First-principles data

With GFN1-xTB (tight binding), we obtain for In6AlBN8 (P-42m) a lowest zone-centre optic mode frequency (negative when imaginary) of 72.47 cm-1. Calculations on Mg4As2Se (P-6m2) with PET-OMat-S (machine-learned potential) yield an E_form of -0.6 eV/atom. Calculations on rock-salt ZnO (Fm-3m) (+0.8% biaxial strain in the (001) plane) with DFT (PBEsol) yield a V/N of 10 Å3/atom. Measurements on unstrained ZnO (P63mc) find a volume of 11.90 Å³/atom (293 K, diffraction). With DFT (r2SCAN), we obtain for w-BN (uniaxial [0001] strain of +1.5%) a harmonic mean of the directional hole effective masses of 0.661 mₑ, an energy difference ΔE with respect to the unstrained lattice of 4.211 meV per atom and a uniaxial normal stress (compression negative) of 14.96 GPa. Calculations on In2GeSiO7 (Cm) (uniaxial [100] strain of +0.75%) with DFT (PBEsol) (remark: doubtful) yield a harmonic mean of the directional hole effective masses of 2.314 mₑ. Calculations on Ti2CuAl (P4/mmm) with EAM (force field) (remark: doubtful: it relaxed to a cell whose proportions differ from the given one's by over 8%; without LO-TO splitting) yield a highest optical phonon frequency at Γ of 312 cm-1. Calculations on CdAl2Se2Te2 (P1) with PET-OMAD-S (machine-learned potential) yield a bulk modulus of 34 GPa. Calculations on cubic Ag2O (Pn-3m) (+3.6% shear strain between [001] and [110]) with MACE-MPA-0+D3(BJ) (machine-learned potential) (remark: without LO-TO splitting) yield a highest optical phonon frequency at Γ of 525 cm-1. In the lab, unstrained Ag2O (Pn-3m) shows a highest zone-centre phonon of 540 cm⁻¹ (powder, 300 K, far-infrared absorption). With DFT-LDA, we obtain for ordered AlAs0.5Sb0.5 (P-4m2) a conduction-band effective mass of 0.09 mₑ. Calculations on a 2D slab of CuAlTe2 (uniaxial strain εyy = +3%, y in-plane and ⊥ shortest lattice vector) with optB88-vdW yield an ionization energy of 4.6 eV. Calculations on Li2TaNbO6 (R3) (biaxially strained by +2.4% in the (0001) plane, cell otherwise fixed) with DFT (PBE) yield a calculated bandgap of 4.1 eV. Calculations on CuMn2AsSe4 (Cm) ((001) plane strained biaxially by -2%) with DFT (PBEsol) yield a V/N of 22 Å3/atom. Calculations on WSeS (P-6m2) (uniaxial [11-20] strain of -2.25%) with DFT (PBE) (remark: doubtful) yield a conduction-band effective mass of 0.54 mₑ. With DFT (PBEsol), we obtain for PdSe (P63/mmc) an E_form of -0.3 eV/atom. Calculations on VTi3Si3Ge (Pm) with DFT (PBEsol) yield an electronic density of states near the Fermi level (within about 0.2 eV) of 0.627 states/eV per atom. With PBE0+D3(BJ)-ATM, we obtain for Ba3SnTi2O9 (P4/mmm) (biaxially strained by +1% in the (100) plane, cell otherwise fixed) a calculated bandgap of 3.9 eV. With DFT (PBEsol), we obtain for BaAl2SnO6 (R32) a lattice parameter a of 5.338 Å, a lattice constant c of 13.35 Å, a crystal density of 6.142 g/cc and a nearest-neighbor distance averaged over all atoms of 1.997 Å. With DFT (PBEsol), we obtain for HgZnSSe (P3m1) (biaxially strained by +1% in the (11-20) plane, cell otherwise fixed) a nearest-neighbor distance averaged over all atoms of 2.457 Å, a shortest bond length from S to its first coordination sphere of 2.424 Å and a longest S–X distance (X = first-shell neighbor) of 2.524 Å. With DFT (PBE), we obtain for CeOS (F-43m) (remark: without LO-TO splitting) a highest optical phonon frequency at Γ of 292 cm-1. Calculations on a 2D slab of ZnCl2 with rSCAN yield an E_vac − E_CBM of 2.9 eV. With DFT (PBEsol), we obtain for SnSi3O8 (C2) (-1.5% biaxial strain in the (001) plane) a lattice parameter a of 7.109 Å, a b of 7.071 Å, a lattice constant c of 7.240 Å, a crystal density of 3.020 g/cc, a nearest-neighbor distance averaged over all atoms of 1.652 Å and a shortest bond length from O to its first coordination sphere of 1.619 Å. With DFT (PBEsol), we obtain for RbAlBr4 (P21/c) a V/N of 31 Å3/atom. Calculations on TaNi2 (I4/mmm) with rSCAN (remark: doubtful: it includes the strain energy of another functional's geometry) yield an E_form of -0.3 eV/atom. With DFT (PBE), we obtain for CoNiAl2 (Cmmm) (+1% biaxial strain in the (001) plane, other dimensions held) an electronic density of states near the Fermi level (within about 0.2 eV) of 0.657 states/eV per atom, an energy difference ΔE with respect to the unstrained lattice of 2.588 meV per atom and a mean biaxial stress (tension positive) of 3.436 GPa. Calculations on Mn3NiCu2Al6 (P2/m) (at a pressure of 3 GPa) with DFT (PBEsol) yield a calculated bandgap of 0.0 eV. With DFT (PBEsol), we obtain for ZrMoN2 (P-6m2) (+1% biaxial strain in the (0001) plane) an electronic density of states near the Fermi level (within about 0.2 eV) of 0.570 states/eV per atom, an avg. Fermi velocity vF of 2.808 10⁵ m/s, an energy difference ΔE with respect to the unstrained lattice of 3.094 meV per atom and a mean biaxial stress (tension positive) of 4.324 GPa. Calculations on ordered RuGe0.25Si0.75 (R3) with HSE06@PBE (remark: doubtful: the step to a band edge, which was taken from another method's bands, may not hold here) yield a calculated bandgap of 0.3 eV. With SevenNet-0 (machine-learned potential), we obtain for KFeSe2 (C2/c) ((001) plane strained biaxially by -0.75%) an energy difference ΔE with respect to the unstrained lattice of 0.248 meV per atom and a mean biaxial stress (tension positive) of -0.186 GPa. With DFT (PBEsol), we obtain for TaWRu2 (Pmmm) (at 5 GPa) a V/N of 15 Å3/atom. With DFT-LDA, we obtain for Hg4SSe3 (Cm) a ⟨dNN⟩ (Hg site, 4-fold coordination) of 2.604 Å. With GW (G₀W₀@LDA), we obtain for cubic InP (F-43m) a calculated direct band gap of 0.996 eV. As measured, InP (F-43m) has a band gap of 1.34 eV (298 K). Calculations on nitratine (NaNO3) (R-3c) (+2.25% shear strain between [0001] and [11-20]) with HSE06@PBE yield a calculated direct band gap of 5.499 eV.